Simulation summary

| Compound | Symmetry | Case | Functional | Remark | Result | experimental value |
|---|---|---|---|---|---|---|
| C15 HfV2 | Fd-3m | - | revTPSS | from a calculation that gave no moduli | elastic constant C11 158 GPa; elastic constant C12 154 GPa; elastic constant C13 154 GPa; elastic constant C33 158 GPa; elastic constant C44 0.6 GPa; elastic constant C66 0.6 GPa | C11 = 128 GPa (Laves C15, 200 K), C12 = 102 GPa (Laves C15, 200 K), C44 = 17 GPa (200 K, sound velocity) |
| Rb(H2SeO3)(HSeO3) | #19 | on the r2SCAN structure | r²SCAN with independent particles and HSE06's gap, where absorption reaches 1 per μm | by direct transitions alone, 0.08 eV above the indirect gap | computed optical gap 5.71 eV | optical gap = 4.84 eV (single crystal, 293 K, optical absorption edge) |